First-principles data

Q: What does vdW-DF give for ZnNiPtTi [#119]?
A: The calculated band-gap energy is 0.0 eV.

Task: estimate the Stillinger-Weber (force field) result for Zn4HgSTe4 [#160] (uniaxial [1-100] strain of -0.5%).
Answer: energy difference ΔE with respect to the unstrained lattice 0.126 meV atom⁻¹ and uniaxial stress (tension positive) -0.280 GPa

Task: estimate the DD-PBE0 result for HgZnO2 [#15] ((001) in-plane biaxial strain of -1.5%).
Answer: calculated band-gap energy 2.3 eV

Q: What does SevenNet-0 (machine-learned potential) give for Cu2Ge4Sb5As [#8]?
A: The average volume per atom is 28 Å^3/atom.

Q: What does hybrid DFT (HSE06) give for ThSiSe [#139] (shear strain of +3% between the [110] and [001] directions)?
A: The near-Fermi-level density of states (DOS, window half-width ≈ 0.2 eV) is 0.074 states/eV per atom, the energy difference ΔE with respect to the unstrained lattice is 4.132 meV atom⁻¹ and the stress in shear is 1.893 GPa.

Task: estimate the EAM (force field) result for PdCoZr4 [#123].
Answer: lowest optical phonon frequency at Γ (imaginary shown as negative) 82.43 cm^-1

Q: What does WC give for VInF3 [Pm-3m] (-3% biaxial strain in the (111) plane)?
A: The maximum local spin moment is 2.138 μ_B, the energy difference ΔE with respect to the unstrained lattice is 3.326 meV atom⁻¹ and the half-trace of the in-plane stress tensor (compression negative) is -1.501 GPa.

Task: estimate the PET-OMat-S (machine-learned potential) result for InGaNAs [#31] ((001) in-plane biaxial strain of -1%).
Answer: average volume per atom 19 Å^3/atom

Q: What does DFT (PBEsol) give for RbBiO2 [C2/c] (remark: without LO-TO splitting)?
A: The highest-frequency Γ mode without LO–TO splitting is 532 cm^-1.

Measurements on unstrained Ag3PS4 (Pmn21) find a band gap of 2.43 eV (powder, diffuse reflectance).
Task: estimate the GW (G0W0 from r2SCAN) result for Ag3PS4 [Pmn21] (+1% biaxial strain in the (100) plane, other dimensions held).
Answer: calculated minimum direct band gap 2.063 eV

Q: What does optPBE-vdW give for CdZn2PBr3 [Pm]?
A: The calculated band-gap energy is 1.5 eV.

Q: What does optB88-vdW give for Zn4O3S [#121] (under an applied pressure of 12 GPa)?
A: The average volume per atom is 13 Å^3/atom.

Task: estimate the SevenNet-0 (machine-learned potential) result for AlGa2La4 [#166].
Answer: lowest optical phonon frequency at Γ (imaginary shown as negative) 38.92 cm^-1

Q: What does optPBE-vdW give for RhPt2Al4 [R-3m]?
A: The formation energy is -1.0 eV/atom.

Task: estimate the DFT (PBEsol) result for NbCsS2 [#187].
Answer: lowest optical phonon frequency at Γ (imaginary shown as negative) 73.85 cm^-1

Task: estimate the PBEsol+DMFT result for L10 PtNi [#123].
Answer: maximum long-time d-shell magnetic moment in the paramagnetic phase 0.328 μ_B, maximum equal-time d-shell moment 1.067 μ_B and effective mass enhancement 1.643